First-principles data

Be2SSe in P-4m2; r2SCAN0; calculated direct band gap 4.614 eV
Ru2PtNi in Cmmm; vdW-DF3-opt2 (remark: without LO-TO splitting); highest-frequency Γ mode without LO–TO splitting 250 1/cm
Pd7Ga in Fm-3m; HSE06; compression modulus 175 GPa
Zr2Mo2CN3 in Cmmm; HSE06; density of states within about 0.2 eV of the Fermi energy 0.418 states/eV per atom
Rb3LuBr6 in R-3; r2SCAN; maximum zone-centre phonon frequency ω_max of the modelled cell 167.6 1/cm
PtH2Br2 in Cmmm; HSE06+D3(BJ); arithmetic mean of the Voigt and Reuss shear moduli 13.99 GPa; Young's modulus (Voigt–Reuss–Hill average) 35.63 GPa; Poisson's ratio (Hill) 0.273
chalcopyrite copper gallium telluride in I-42d; PBEsol; maximum zone-centre phonon frequency ω_max of the modelled cell 204.8 1/cm
KNaSe in P4/nmm; GAM; volume 30.8 A^3/atom; vs lab value: KNaSe (Pnma): volume 28.00 Å³/atom (diffraction)
Ti6CN5 in R32; PET-OMat-S (machine-learned potential); arithmetic mean of the Voigt and Reuss shear moduli 143.6 GPa; Young's modulus (Voigt–Reuss–Hill average) 360.6 GPa; single-crystal elastic constant C11 477.4 GPa; single-crystal elastic constant C12 105.4 GPa; single-crystal elastic constant C13 97.13 GPa; single-crystal elastic constant C33 685.0 GPa
NaLi3Cl3Br in Pm-3m; PBEsol; arithmetic mean of the Voigt and Reuss shear moduli 19.45 GPa; Young's modulus (Voigt–Reuss–Hill average) 48.16 GPa; single-crystal elastic constant C11 58.90 GPa; single-crystal elastic constant C12 16.47 GPa; single-crystal elastic constant C44 18.36 GPa; maximum zone-centre phonon frequency ω_max of the modelled cell 259.5 1/cm
Zr3TiS8 in R-3m; SevenNet-0 (machine-learned potential); ΔE_f -1.43 eV per atom
TiNbRuAl5 in P4/mmm; PET-OMat-S (machine-learned potential); ΔE_f -0.34 eV per atom
BaIn2TeSe3 in C2, -3% isotropic strain within the (100) plane; HISS+SOC; calculated E_g 2.48 eV
vanadium pentafluoride in P4/n, under 3 GPa pressure; vdW-DF2 (remark: without LO-TO splitting); highest-frequency Γ mode without LO–TO splitting 741 1/cm
HfV3C4 in Pm-3m; r2SCAN-L; density of states within about 0.2 eV of the Fermi energy 0.571 states/eV per atom
Nb6PdAu in Pm-3; PET-OMAD-S (machine-learned potential); arithmetic mean of the Voigt and Reuss shear moduli 62.16 GPa; Young's modulus (Voigt–Reuss–Hill average) 167.0 GPa; maximum zone-centre phonon frequency ω_max of the modelled cell 239.2 1/cm; energy of mixing ΔE_mix (reference states: Nb3Au and Nb3Pd, both in space group Pm-3n) 1.476 meV/atom; Poisson's ratio (Hill) 0.344; longitudinal sound velocity v_l (polycrystalline) 4.999 km s⁻¹
W3VSi4 in Pmmm; r2SCAN+D3(BJ); density of states within about 0.2 eV of the Fermi energy 0.579 states/eV per atom
chalcopyrite copper aluminum ditelluride; HSEsol; calculated direct band gap 2.101 eV; vs lab value: band gap 2.06 eV (chalcopyrite, 300 K)
Cd2Zn2S3Se in Pmm2; r2SCAN; calculated E_g 1.64 eV
VMnAl2 in F-43m; LDA; ΔE_f -0.27 eV per atom
AlB4N5 in I-4, +1.5% isotropic strain within the (001) plane; HSE06; calculated E_g 5.25 eV
CsZnBiBr6 in P312; HSE06; calculated E_g 4.28 eV
Ba3SrAu2O4Br2 in Cm, constrained to the Ba3SrAu2O4I2 lattice; r2SCAN; mean nearest-neighbour distance 2.438 angstrom; mean distance between the bromine site and the 18 closest atoms 3.960 angstrom
RbK2ReO4 in I-4, under 15 GPa pressure; PBEsol; minimum optical phonon frequency ω_min at the Γ point (imaginary modes negative) 100.5 1/cm; direction-averaged optical dielectric constant 3.733; static refractive index n(0) averaged over directions 1.932; optical anisotropy Δn (n_e − n_o) -0.149
Al3In2NAs4 in Imm2; r2SCAN; ρ 4.739 g/cm³; mean nearest-neighbour distance 2.325 angstrom; a-axis length 3.901 angstrom; lattice parameter b 20.13 angstrom; lattice parameter c 5.571 angstrom; average nearest-neighbor distance for indium atoms 2.224 angstrom
CaPdAgZn in R3m; r2SCAN; ΔE_f -0.42 eV per atom
ScZr2 in I4/mmm; PBEsol; (ρλ)_ab 8.561 10⁻¹⁶ Ω m²; ρλ along the c-axis 12.59 10⁻¹⁶ Ω m²; Poisson's ratio (Hill) 0.344; longitudinal sound velocity v_l (polycrystalline) 4.560 km s⁻¹; aggregate shear-wave velocity V_S 2.226 km s⁻¹; Θ_D (elastic) 263.8 K
CdZn2Se2Te in P3m1; r2SCAN; hole effective mass m_h* harmonically averaged over directions 0.228 mₑ
K2Li2HfTe4 in C222; PET-OMat-S+D3(BJ) (machine-learned potential); compression modulus 16 GPa
ZrOs in R-3m; PBEsol; Θ_D (elastic) 359.9 K
NbIrTiAl in F-43m; PET-OMat-S (machine-learned potential) (remark: not the ground state); longitudinal sound velocity v_l (polycrystalline) 5.262 km s⁻¹; aggregate shear-wave velocity V_S 2.576 km s⁻¹; Θ_D (elastic) 342.2 K
Ca2SiGeO6 in Pmc21; PBEsol; compression modulus 64 GPa